r2SCAN linear response, mean field gives SrOs2O6 [R32] a mean-field Néel temperature T_N from linear-response theory of 1030 K. r2SCAN+rVV10 gives TaAgNa₂Se₄ [P4̄2m, #111] a cell volume per atom of 38.4 Å³/atom. GGA-PBE predicts that TlK₄I₅ [C2/m, #12] has a formation enthalpy of -1.34 eV/atom. HSE predicts that B1 RbF has a theoretical bandgap energy of 7.52 eV. Measurements on it find a band gap of 10.3 eV. r²SCAN gives Ba2Cu3O5 [Imm2] a theoretical bandgap energy of 0.90 eV. r²SCAN gives HfMnCo2H [Immm] a formation enthalpy of -0.32 eV/atom. r2SCAN+rVV10 predicts that Ca₃Sb₂ [P3̄m1, #164] has a density of 3.62 g cm⁻³ and a cohesive energy Ec of 3.63 eV/atom. r²SCAN predicts that Cs3NiO4 [I-42m] has a net magnetization of 0.38 μ_B/atom. r²SCAN gives Ni₃NaCs₄O₈ [Amm2, #38] a density of 3.91 g cm⁻³ and a cohesive energy Ec of 3.74 eV/atom. r2SCAN+rVV10 gives Ba3In2S5Cl2 [I4/mmm] a net magnetization of 0.00 μ_B/atom. r2SCAN+rVV10 predicts that LaK₆Sb₃ [C2/m, #12] has a theoretical bandgap energy of 1.48 eV. an optimally tuned hybrid with spin-orbit coupling gives AgCsH₂ [Fd3̄m, #227] a theoretical bandgap energy of 4.18 eV. HSEsol gives LaOBr [P213] a formation enthalpy of -3.07 eV/atom. r2SCAN+rVV10 predicts that Bi₂PbSe₄ [R3̄m, #166] has a formation enthalpy of -0.50 eV/atom. r2SCAN+U gives FeRbO₂ [R3̄c, #167] a cell volume per atom of 17.1 Å³/atom. Experimentally, FeRbO2 (Pbca) has a volume of 16.86 Å³/atom (298 K, diffraction). r2SCAN+rVV10 predicts that TiZrPb₂O₆ [R3, #146] has a cell volume per atom of 13.3 Å³/atom. HSE predicts that CrV(BO3)2 [R-3] has a formation enthalpy of -2.57 eV/atom. r2SCAN+rVV10 gives KMnO2 [P21/m] a maximum on-site magnetic moment of 3.18 μ_B, a saturation magnetization of 0.00 T and an energy by which FM order is favored over the best competing order of -81.4 meV per magnetic atom. r2SCAN+U gives CrAlLa₂O₆ [R3̄, #148] a maximum on-site magnetic moment of 2.38 μ_B, a saturation magnetization of 0.00 T and an energy by which FM order is favored over the best competing order of -5 meV per magnetic atom. r²SCAN gives MnCoCdSe₄ [Imma, #74] a cell volume per atom of 21.7 Å³/atom. GGA-PBE predicts that Be₃CO₂N₂ [P4̄m2, #115] has a rigidity modulus of 213 GPa and an elastic modulus of 501 GPa. r2SCAN+rVV10 predicts that Mg3CdSe4 [Amm2] has a net magnetization of 0.00 μ_B/atom. r2SCAN+D4 predicts that CuI₂ [C2/m, #12] has a cell volume per atom of 34.2 Å³/atom. r2SCAN+rVV10 predicts that Lu3SeSF5 [R3m] has a density of 8.58 g cm⁻³, an energy above the convex hull of competing phases of 54 meV atom⁻¹ and a cohesive energy Ec of 6.05 eV/atom.